DFT results

| compound | case | functional | calculated minimum direct band gap [eV] | expt. |
|---|---|---|---|---|
| cotunnite (PbCl2) | - | HSE06@PBE | 4.898 | band gap = 4.86 eV (probably a direct gap, at an unstated temperature, from optical spectra, on microcrystals embedded in NaCl) |
| cassiterite (SnO2) | (100) slab, 11.9-Å-thick slab | HSE06@PBE | 3.079 | bulk SnO2 (P42/mnm): band gap = 3.5 eV (approximate) |